YNi2Si2 (I4/mmm), +2% biaxial strain in the (110) plane | PET-OMAD-S (machine-learned potential) (remark: without LO-TO splitting) | highest phonon wavenumber at q = 0 (without LO–TO splitting): 364 1/cm
WMoS$_4$ (P$\bar{6}$m2), under uniaxial strain of -1% in the [11$\bar{2}$0] direction | PET-OMAD-S+D3(BJ) (machine-learned potential) | volume: 16 Å^3/atom
orthorhombic perovskite lanthanum gallate, sheared by +1.5% between the [001] and [010] axes | r2SCAN (remark: without LO-TO splitting) | highest phonon wavenumber at q = 0 (without LO–TO splitting): 708 1/cm
CsIrS2 (R-3m) | SevenNet-l3i5 (machine-learned potential) | Voigt–Reuss–Hill shear modulus: 29.09 GPa | modulus of elasticity (Hill average): 77.54 GPa | second-order elastic constant C$_{11}$: 135.1 GPa | second-order elastic constant C$_{12}$: 60.26 GPa | second-order elastic constant C$_{13}$: 49.89 GPa | second-order elastic constant C$_{33}$: 110.7 GPa
CuZnAs (P6$_3$mc), ε$_{biax}$ = +2.4% in the (11$\bar{2}$0) plane | HSE06 | volume: 19 Å^3/atom
dinickel boride (Ni$_2$B) (P6$_3$/mmc) | PBEsol | near-Fermi-level density of states (DOS, window half-width ≈ 0.2 eV): 0.631 states/eV per atom | Voigt–Reuss–Hill shear modulus: 67.27 GPa | modulus of elasticity (Hill average): 183.8 GPa | second-order elastic constant C$_{11}$: 276.5 GPa | second-order elastic constant C$_{12}$: 179.0 GPa | second-order elastic constant C$_{13}$: 200.0 GPa
LiSrCuCl$_6$ (P312) | PBEsol | highest Gamma-point phonon wavenumber of the calculated cell: 290.8 1/cm | largest local spin magnetic moment μ$_{spin}$: 0.737 Bohr magnetons
AlIn$_3$P$_4$ (Pm$\bar{3}$m) | LDA | enthalpy of formation: -0.1 eV/atom
magnesium tetraphosphide (MgP$_4$) (P2$_1$/c), 5 GPa | M06-HF | calculated minimum direct band gap: 5.079 eV
CsInBr$_2$ (R$\bar{3}$m), ε$_{biax}$ = +2.25% in the (0001) plane | r2SCAN | strain energy: 1.475 meV/atom | ⟨σ$_∥$⟩ (tension positive): 0.245 GPa
Sr$_3$TaN$_3$ (Cmcm), with the lattice vectors of Ca$_3$TaN$_3$ | SG4 (remark: doubtful) | mean electronic dielectric constant ε$_∞$: 7.922 | isotropically averaged refractive index n(λ → ∞): 2.815
La$_2$Zn$_2$AsSbO$_2$ (P4mm), ε$_{biax}$ = +2.4% in the (001) plane | MACE-MPA-0 (machine-learned potential) | strain energy: 7.963 meV/atom | ⟨σ$_∥$⟩ (tension positive): 2.539 GPa
MoTiSiGe$_3$ (C2), ε$_{biax}$ = -2.25% in the (010) plane | optB88-vdW | volume: 16 Å^3/atom
Nb4Ru (R-3m) | MS0 | near-Fermi-level density of states (DOS, window half-width ≈ 0.4 eV): 0.647 states/eV per atom
PtGe (R-3m) | AM05 | volume: 17 Å^3/atom; vs experimental value: PtGe (Pnma): volume 16.08 Å³/atom (diffraction)
L12 VPt$_3$, under uniaxial strain of +2% in the [111] direction | MEAM (force field) | strain energy: 4.692 meV/atom | tension-positive uniaxial stress: 5.238 GPa
TaRuIrAl (Pmmm) | PBEsol | lowest zone-centre optic mode frequency (negative when imaginary): 87.45 1/cm
YHBrI (P6$_3$mc), under uniaxial strain of -1% in the [0001] direction | HSE06+D3 | mean lateral strain ε$_{lat}$: 0.034 %
Al$_4$P$_3$Sb (R3m) | PBEsol | near-Fermi-level density of states (DOS, window half-width ≈ 0.2 eV): 0.053 states/eV per atom
lead metasilicate (PbSiO$_3$) (Pm$\bar{3}$m) | HSE06 | calculated minimum direct band gap: 4.266 eV
SnSiGe$_2$ (C2/m) | PBEsol | volume: 25 Å^3/atom
Sc$_4$TiVNi$_6$ (C2/m) | PBEsol | lowest zone-centre optic mode frequency (negative when imaginary): 31.46 1/cm
GaAl$_2$P$_2$Sb (P3m1) | HSE06 | calculated minimum direct band gap: 1.306 eV
cubic boron arsenide (F$\bar{4}$3m), ε$_{biax}$ = +2% in the (110) plane | LDA | volume: 14 Å^3/atom; vs experimental value: unstrained BAs (F-43m): volume 13.63 Å³/atom (diffraction)